First-principles data

[PBEsol+SOC] cubic cadmium fluoride: electron effective mass m* = 0.36 mₑ [experimental value: electron mass = 0.4 m_e]
[GFN1-xTB (tight binding)] In5PAs4 in I-4: elastic stiffness c44 = 21.33 GPa, Poisson's ratio (Hill) = 0.369, Vickers hardness (empirical model) = 2.394 GPa, isotropic aggregate V_P = 3.760 km/s, v_t (polycrystal) = 1.711 km/s, Debye temperature (elastic) = 189.7 K
[GGA-PBEsol] In3GaN4 in P-43m, +2.4% biaxial strain in the (110) plane: calculated bandgap = 0.00 eV
[GGA-PBEsol] TaRuC2 in P-6: volume = 11.0 Å3/atom
[SevenNet-l3i5 (machine-learned potential)] ScIn2AlO6 in R3: modulus of rigidity (Hill average) = 73.62 GPa, modulus of elasticity (Hill average) = 192.9 GPa, elastic stiffness c11 = 295.6 GPa, elastic stiffness c12 = 143.1 GPa, elastic stiffness c13 = 105.8 GPa, elastic stiffness c33 = 239.0 GPa
[SevenNet-0 (machine-learned potential)] HfZr3N4 in Pm-3m (remark: without LO-TO splitting): ω_max(Γ) = 358 cm^-1
[GGA-PBEsol] ZrHfO4 in I-4m2 (remark: doubtful): directionally averaged hole effective mass (harmonic mean) = 1.138 mₑ
[DFT-LDA] TiW4Ru5 in P4/mmm, +1.6% biaxial strain in the (001) plane: calculated bandgap = 0.00 eV
[SevenNet-l3i5 (machine-learned potential)] FeIrMn2 in Fm-3m, +0.5% uniaxial strain along [001]: volume = 12.8 Å3/atom
[SevenNet-0 (machine-learned potential)] Ta2O5 (tantalum pentoxide) in Pbam: volume = 18.0 Å3/atom [experimental value: Ta2O5 (Pmmm): volume = 12.73 Å³/atom (diffraction)]
[GGA-PBE] Hf2Si2PI in P4mm: bulk modulus B_0 = 54 GPa
[GGA-PBEsol] TiO2-II in Pbcn: calculated density = 4.360 g/cm3, mean nearest-neighbour distance = 1.867 Å, length of lattice vector a = 4.538 Å, lattice constant b = 5.495 Å, length of lattice vector c = 4.879 Å, average of the 6 shortest interatomic distances from the Ti site = 1.966 Å [experimental value: density = 4350 kg/m³ (α-PbO2 type, theoretical density from unit cell), a = 4.531, b = 5.501, c = 4.906 Å (powder, on the paper's own axes)]